Calculated properties

## monoclinic Ag₂MgSSe₃Sn (space group Cm, monoclinic)
LDA results
calculated Eg: 0.0 eV

## trigonal Hf₂N₄Nb₃ (space group P3̄m1, trigonal)
LDA results
calculated Eg: 0.0 eV

## tetragonal ordered Cs₀.₅Rb₀.₅AgSe (space group P4mm, tetragonal), on the lattice of CsRbNa2Se2
PBEsol results
calculated Eg: 0.6 eV

## wurtzite CdS (space group P6₃mc, hexagonal), -0.5% uniaxial strain along [1-100]
PBEsol0 results
calculated Eg: 2.5 eV
measured: unstrained CdS (P63mc): band gap = 2.42 eV

## cubic IrSiTa (space group F4̄3m, cubic), -0.75% biaxial strain in the (001) plane
GW (G0W0 from HSE06) results
calculated Eg: 1.2 eV

## orthorhombic CaCdHf₂O₆ (space group Imm2, orthorhombic)
r2SCAN results
calculated Eg: 3.4 eV

## orthorhombic CsPbBr3 (space group Pnma), +1.6% uniaxial strain along [010]
TASK results
calculated Eg: 4.3 eV

## orthorhombic ordered In₀.₆Ga₀.₄P₀.₈As₀.₂ (space group Imm2, orthorhombic), -0.5% biaxial strain in the (001) plane
DD-r²SCANH results
calculated Eg: 1.5 eV

## Sc3As2S (space group Immm), at 20 GPa
HSE06 results
calculated Eg: 0.0 eV

## rhombohedral BaO₃Ti, +2.25% uniaxial strain along [11-20], other dimensions held
HSE06 results
calculated Eg: 4.0 eV
measured: unstrained BaO3Ti (P4mm): band gap = 3.1 eV (powder, diffuse reflectance)

## MgCdZn2Te3S (space group Cm)
LDA results
calculated Eg: 0.9 eV

## trigonal HfSSe (space group P3m1, trigonal)
GW (G0W0 from r²SCAN) results
calculated Eg: 1.7 eV